Simulation summary

HSE06 predicts that Ag6InSb (P-6m2) has a calculated electronic band gap of 0.00 eV.
r2SCAN+SOC gives Cd4SnTe5 (I4/mmm) a calculated electronic band gap of 0.00 eV.
r2SCAN+D3(BJ)-ATM+SOC gives monoclinic Rb₂ThBr₂I₄ (No. 12) (with the lattice vectors of Cs₂ThBr₂I₄) a calculated electronic band gap of 3.47 eV.
HSE06 gives antifluorite Na₂Se a calculated electronic band gap of 3.05 eV.
HSE06+D3(BJ) gives 1T-TiSe₂ (No. 164) (uniaxial strain ε = -2.4% along [11̄00]) a calculated electronic band gap of 0.00 eV. When unstrained TiSe2 (1T, normal state (1x1x1), P-3m1) is measured, the band gap is 0.08 eV (300 K, ARPES).
r2SCAN predicts that trigonal ScInGaN₃ (No. 156) has a calculated electronic band gap of 2.05 eV.
MS1 gives orthorhombic Cd₂Al₂O₅ (No. 46) a calculated electronic band gap of 1.29 eV.
PBEsol predicts that rhombohedral Ti₂V₂W₃ (No. 166) has a calculated electronic band gap of 0.00 eV.
HSE06 predicts that Ba3Sr3P3I2Cl (Cm) has a calculated electronic band gap of 2.17 eV.
rev-vdW-DF2 gives tetragonal Zr₂Si₃C₅ (No. 119) (with the lattice vectors of Ti₂Si₃C₅) a calculated electronic band gap of 0.00 eV.
PBEsol gives Ca4SeTe3 (Cmmm) a calculated electronic band gap of 1.34 eV.
PBEsol+SOC predicts that tetragonal V₇Pt (No. 139) has a calculated electronic band gap of 0.00 eV.